DFT results

When the (110) rock-salt LiI surface (12.8 Å thin film) is calculated with HSE06@PBE, the calculated electronic band gap is 4.66 eV. Experiment gives bulk LiI (Fm-3m) a band gap of 5.9 eV.

We ran DFT-PBEsol on B2 LiMg (Pm-3m, No. 221) and found that its calculated electronic band gap is 0.00 eV.

When Ga3AlN4 (C2/m) is calculated with r2SCAN+D4, the calculated electronic band gap is 1.88 eV. Experiment gives Al0.25Ga0.75N (alloy) an optical gap of 4.2 eV (film, nanostructure, 10 K, approximate absorption edge, waveguide layer in GaN quantum dot heterostructure, photoluminescence excitation).

When Mn2ZrSnO6 (R3) is calculated with LDA+U (remark: not the ground state), the calculated electronic band gap is 1.86 eV.

When NbTaNa2O6 (R3, No. 146) is calculated with HSE06@PBE, the calculated electronic band gap is 4.51 eV.

We ran DFT-PBEsol on the (001) surface of Pb (Fm-3m) (14.8 Å film) and found that its calculated electronic band gap is 0.00 eV. As measured, bulk Pb (Fm-3m) has a band gap of 0 eV (a metal, no gap).

We ran DFT-r2SCAN on beta-PbO (Pbcm) and found that its calculated electronic band gap is 2.40 eV. As measured, PbO (Pbcm) has a band gap of 2.8 eV (massicot).

When the (010) CuIrGe2 surface (Pnnm, No. 58) (13.1 Å thin film) is calculated with DFT-PBEsol, the calculated electronic band gap is 0.00 eV.

When WSSe (Imm2) is calculated with rev-vdW-DF2, the calculated electronic band gap is 0.95 eV. Measurements on WSSe (P3m1) find an optical gap of 1.84 eV (film, 1 layer, photoluminescence band centre).

When the (11-20) SiGe surface (P3m1, No. 156) (H-capped slab of thickness 7.9 Å) is calculated with DFT-HSE06, the calculated electronic band gap is 1.87 eV. When Si0.5Ge0.5 (alloy, amorphous) is measured, the optical gap is 1.45 eV (film, hydrogenated a-Si,Ge:H, about 50 at.% Ge, glow discharge, Tauc plot).

We ran DFT-PBEsol on SnSi3 (P21/m) and found that its calculated electronic band gap is 0.00 eV.

When the (11-20) α-Tl surface (10.3 Å thin film) is calculated with DFT-PBE, the calculated electronic band gap is 0.00 eV. Experiment gives bulk Tl (P63/mmc) a band gap of 0 eV (a metal, no gap).

When a sheet of SiGe3C4 is calculated with GFN1-xTB (tight binding), the calculated electronic band gap is 2.54 eV.

We ran PBE0@PBE on alpha-PtO2 (P63mc, No. 186) and found that its calculated electronic band gap is 3.59 eV. When PtO2 (P-3m1) is measured, the band gap is 1.3 eV (film, optical).

We ran PW91 on a (100) film of ScIn3Te4 (about 8 Å thick, with Se for the outermost Te) and found that its calculated electronic band gap is 0.85 eV.

When a 2D sheet of Mo2ZrO8 (P-3m1, No. 164) (3 layers thick) is calculated with PBE0@PBE, the calculated electronic band gap is 5.65 eV.

When KSbS2 (C2/c, No. 15) is calculated with HSE06@PBE, the calculated electronic band gap is 2.32 eV. In experiments on it, the band gap is 1.67 eV (polycrystal, 300 K, database entry flagged as not calculated).

We ran WC on NbHfO4 (P-4m2, No. 115) and found that its calculated electronic band gap is 0.00 eV.

We ran DFT-PBE on C2Si3 (Cm) and found that its calculated electronic band gap is 0.00 eV.

When TiHf2S6 (C2/m, No. 12) is calculated with r2SCAN+D3(BJ), the calculated electronic band gap is 0.73 eV.

We ran DFT-PBE on the (100) surface of orthorhombic ZnGeN2 (Pna21) (11.0 Å film) and found that its calculated electronic band gap is 0.98 eV. In experiments on bulk ZnGeN2 (Pna21), the band gap is 3.2 eV (powder, diffuse reflectance at room temperature).

When the (110) chalcopyrite GaAgS2 surface (I-42d, No. 122) (8.2 Å thin film) is calculated with PBE0@PBE, the calculated electronic band gap is 3.63 eV. As measured, bulk GaAgS2 (I-42d) has a band gap of 2.7 eV (300 K, thermal gap).

We ran PBE+D3(BJ) on a sheet of Ga4TeSe2S (P2/m) (2 layers) and found that its calculated electronic band gap is 1.37 eV.

We ran DFT-HSE06 on LiCu2VS4 (P-42m) and found that its calculated electronic band gap is 1.95 eV.

When a 2D sheet of MoW2S3Se3 (Cm, No. 8) (1-layer slab) is calculated with PBE0@PBE, the calculated electronic band gap is 2.95 eV.

We ran DFT-PBE on Zr2SnGeSi2N8 (Pm) and found that its calculated electronic band gap is 1.85 eV.

When a sheet of As2SSe2 (Cm) (1 layer) is calculated with HSE06@PBE, the calculated electronic band gap is 1.56 eV. When bulk As2SSe2 (amorphous) is measured, the optical gap is 1.94 eV.

When a (001) surface slab of MoCaO4 (about 8 Å thick, with sulfur in place of the outermost oxygen) is calculated with HSE06@PBE, the calculated electronic band gap is 2.90 eV.

We ran DFT-PBE on a 2D sheet of HfSTe (P63mc, No. 186) (2 layers thick) and found that its calculated electronic band gap is 0.00 eV.

We ran HSE06@PBE on the (100) PbFBr surface (P4/nmm, No. 129) (4.1 Å thin film) and found that its calculated electronic band gap is 4.45 eV.

When tetragonal TiSrO3 is calculated with DFT (LDA), the calculated electronic band gap is 1.94 eV. When TiSrO3 (I4/mcm) is measured, the band gap is 3.26 eV (perovskite, single crystal, 3 K, optical absorption).

We ran HSE06@PBE on Rb2O6IBr (R3m, No. 160) and found that its calculated electronic band gap is 4.63 eV.